First-principles data

Q: What does GGA-PBEsol give for Sr2ZrHfO6 (Amm2) (started as Amm2)?
A: The calculated band gap is 3.62 eV.

Task: estimate the GGA-PBEsol result for TaVSe5 (I4mm) (3 GPa).
Answer: calculated band gap 0.00 eV

Q: What does HSE give for a 2D sheet of ZrSnS4 (+2% in-plane uniaxial strain perpendicular to the shortest lattice vector, other dimensions fixed)?
A: The calculated band gap is 1.10 eV.

Task: estimate the HSE06@PBE result for PbIn2O4 (Ama2).
Answer: calculated band gap 3.55 eV

Q: What does GGA-PBE give for rhombohedral BiAlO3 (2.5 GPa)?
A: The calculated band gap is 2.63 eV.

Task: estimate the DFT-LDA result for PbBr2 (Cmce) (+0.5% biaxial strain in the (001) plane).
Answer: calculated band gap 2.26 eV
As measured, unstrained PbBr2 (Pnma) has a band gap of 4.1 eV (8 K, two-photon excitation spectroscopy).

Task: estimate the revPBE+D3(BJ) result for Rb2PbSnBr6 (P4/mmm) (keeping the Rb2PbSnI6 lattice).
Answer: calculated band gap 1.58 eV

Q: What does vdW-DF give for Be2SnSiN4 (Ama2)?
A: The calculated band gap is 2.69 eV.

Task: estimate the GGA-PBEsol result for Ti5Ga4 (P63/mcm).
Answer: calculated band gap 0.00 eV

Q: What does PBE+D3(BJ) give for WMo3S3Se5 (Pm)?
A: The calculated band gap is 0.73 eV.

Q: What does PBE0 give for cubic Mg2Sn (1.5 GPa)?
A: The calculated band gap is 0.84 eV.
In experiments on Mg2Sn (Fm-3m) at ambient pressure, the band gap is 0.2 eV.

Task: estimate the r2SCAN+rVV10 result for Hf2ZrTiO8 (Cmmm) (+2.4% isotropic strain within the (010) plane).
Answer: calculated band gap 2.90 eV

Task: estimate the GW (G₀W₀@PBE) result for 3R-GaSe (+3% isotropic strain within the (0001) plane).
Answer: calculated band gap 0.83 eV
When unstrained GaSe (R3m) is measured, the band gap is 2.0 eV.

Task: estimate the GGA-PBEsol result for ZrCoAuIn (P4mm).
Answer: calculated band gap 0.00 eV

Task: estimate the optB88-vdW result for ordered In0.5Al0.5 (R-3m).
Answer: calculated band gap 0.00 eV

Q: What does HSE06@PBE give for ordered Ge0.5Si2.5N4 (I-4) (uniaxial strain ε = -0.75% along [110])?
A: The calculated band gap is 5.26 eV.

Task: estimate the HSE result for Pb6SnS7 (R-3m) (4.5 GPa).
Answer: calculated band gap 0.45 eV

Q: What does GGA-PBE give for Sn2GeSiO8 (Pm)?
A: The calculated band gap is 1.56 eV.

Task: estimate the GGA-PBE result for In2GaSb3 (I-4m2) (+1% isotropic strain within the (001) plane).
Answer: calculated band gap 0.00 eV

Q: What does HSE give for BiFeO3 (P4mm)?
A: The calculated band gap is 2.69 eV.

Task: estimate the GGA-PBE result for Cr2PBi (P-6m2).
Answer: calculated band gap 0.00 eV

Task: estimate the HSE06@PBE result for Cd3ZnHgSeTe4 (C222).
Answer: calculated band gap 1.02 eV

Task: estimate the revPBE+D3(BJ) result for CdTe.
Answer: calculated band gap 0.82 eV
Experiment gives CdTe (F-43m) a band gap of 1.44 eV (298 K).

Q: What does HSE06@PBE give for CdAlGaS4 (P2) (uniaxial [100] strain of +2%, laterally clamped)?
A: The calculated band gap is 3.30 eV.